Computed values

[GGA-PBEsol] ilmenite NiTiO3 (space group R-3) (remark: not the ground state): ρ_calc = 5.243 g cm⁻³, average distance from each atom to its closest neighbor = 1.901 Å, cell parameter a = 5.003 Å, unit-cell parameter c = 13.55 Å, average distance d_avg from Ni to the 6 nearest atoms = 2.034 Å; vs measured: density = 5.08 g/cm³, a = 5.05, c = 13.85 Å (E2_2)
[WC] tetragonal strontium dicarbide, Y_{Sr} defect, site fraction 1/8 (remark: doubtful: it includes the strain energy of another functional's geometry): energy of substitution = -0.40 eV
[r²SCAN+D3(BJ)-ATM] rhombohedral BrKO3 (space group R3m), (11-20) surface plane, film 11.8 angstroms in thickness: E_surf = 0.27 J m⁻²
[GGA-PBEsol] arsenic (As), Sb_{As} defect in a sheet, site fraction 1/32 (remark: doubtful: the cells may differ in a second way, such as a distortion that only some of them made, so their differences needn't come from the stated change): cell parameter a = 3.742 Å, b-axis length = 4.296 Å, separation of the outermost nuclei along the surface normal = 2.927 Å, relative variation of the area per atom = -1.782 %
[WC] tetragonal niobium phosphide (NbP) (space group I41md), (110) surface plane, film 10.6 angstroms in thickness (remark: doubtful: it includes the strain energy of another functional's geometry): E_surf = 2.46 J m⁻²
[HSE06@PBE] perovskite magnesium metagermanate (space group Pnma), (001) surface plane, film 7.4 angstroms in thickness: calculated VBM–CBM gap = 3.46 eV; vs measured: bulk MgGeO3 (Pbca): optical gap = 5.68 eV (polycrystal, 295 K, diffuse reflectance)
[r2SCAN meta-GGA] B1 zinc(II) oxide: aggregate compressional wave velocity VP = 6.484 km s⁻¹, transverse acoustic velocity vT in polycrystalline form = 3.273 km s⁻¹, elastic-constant Debye temperature TD = 512.1 K; vs measured: ZnO (P63mc): transverse speed of sound = 2.84 km/s (293 K); ZnO (wurtzite, P63mc): Debye temperature = 419.1 K (298 K, from elastic constants, Hill average of single-crystal elastic constants, ultrasonic pulse); ZnO (zincite, P63mc): longitudinal speed of sound = 6.4 km/s
[r2SCAN meta-GGA] tetragonal AsNaZn (space group P4/nmm), neutral As_{Na} defect, 24-atom host supercell: mean outward relaxation of the nearest neighbours around the defect = -0.005 Å, maximum atomic displacement in the host lattice = 0.075 Å